According to r2SCAN+rVV10, monoclinic Sb4Te3Se3 in #8 has a shear modulus G of 20 GPa and a modulus of elasticity of 50 GPa.
At the r2SCAN level, monoclinic InBeSiN3 in #9 shows a shear modulus G of 120 GPa and a modulus of elasticity of 298 GPa.
According to r2SCAN, tetragonal Mo4Zn2LiRb3O16 in #122 has a shear modulus G of 15 GPa and a modulus of elasticity of 38 GPa.
At the r2SCAN level, rhombohedral Gd2O3 in #167 shows a shear modulus G of 58 GPa and a modulus of elasticity of 154 GPa. In the lab, Gd2O3 (C2/m) shows a shear modulus of 58.8 GPa (polycrystal, room-temperature moduli extrapolated linearly to zero porosity) and a Young's modulus of 150.3 GPa (polycrystal, room-temperature moduli extrapolated linearly to zero porosity).
At the r2SCAN+rVV10 level, hexagonal Ta3TiS6 in #193 shows a shear modulus G of 78 GPa and a modulus of elasticity of 189 GPa.
According to r2SCAN, tetragonal Pt2Sm5Sb in #140 has a shear modulus G of 24 GPa and a modulus of elasticity of 65 GPa.
At the r2SCAN+U level, monoclinic WTi2O7 in #12 shows a shear modulus G of 73 GPa and a modulus of elasticity of 189 GPa.
At the r2SCAN level, Rb6Mo2O9 in Fm-3m shows a shear modulus G of 9 GPa and a modulus of elasticity of 24 GPa.
At the r2SCAN level, monoclinic Ta2Se3 in #11 shows a shear modulus G of 46 GPa and a modulus of elasticity of 114 GPa.
At the r2SCAN+rVV10 level, MgPtBi in F-43m shows a shear modulus G of 33 GPa and a modulus of elasticity of 89 GPa.
At the r2SCAN+U level, monoclinic MoW2Fe2O12 in #14 shows a shear modulus G of 28 GPa and a modulus of elasticity of 56 GPa.
At the r2SCAN level, Sr2GeAs4 in I-42d shows a shear modulus G of 15 GPa and a modulus of elasticity of 41 GPa.
According to r2SCAN, monoclinic W2BiYO9 in #15 has a shear modulus G of 28 GPa and a modulus of elasticity of 70 GPa.
At the r2SCAN level, tetragonal Sc5As2Se in #129 shows a shear modulus G of 57 GPa and a modulus of elasticity of 140 GPa.
According to PBEsol, tetragonal In4Mo6Ti4Cs in #123 has a shear modulus G of 24 GPa and a modulus of elasticity of 64 GPa.
At the r2SCAN level, monoclinic Hf2ScSrN4 in #12 shows a shear modulus G of 137 GPa and a modulus of elasticity of 331 GPa.
According to PBEsol, ZnGeO3 in C2/m has a shear modulus G of 52 GPa and a modulus of elasticity of 136 GPa.
At the PBEsol level, tetragonal ScTe in #129 shows a shear modulus G of 37 GPa and a modulus of elasticity of 93 GPa.
At the r2SCAN+rVV10 level, orthorhombic Bi2CuSr7 in #36 shows a shear modulus G of 12 GPa and a modulus of elasticity of 30 GPa.
At the r2SCAN level, tetragonal WHfMgN4 in #91 shows a shear modulus G of 110 GPa and a modulus of elasticity of 278 GPa.
According to PBEsol, cubic Cu4LiSb in #216 has a shear modulus G of 60 GPa and a modulus of elasticity of 151 GPa.
At the r2SCAN+U level, orthorhombic Al2Ni7O10 in #51 shows a shear modulus G of 111 GPa and a modulus of elasticity of 282 GPa.
At the r2SCAN level, monoclinic ReBaAsO7 in #4 shows a shear modulus G of 20 GPa and a modulus of elasticity of 48 GPa.
According to r2SCAN, orthorhombic BaB4O7 in #62 has a shear modulus G of 127 GPa and a modulus of elasticity of 307 GPa.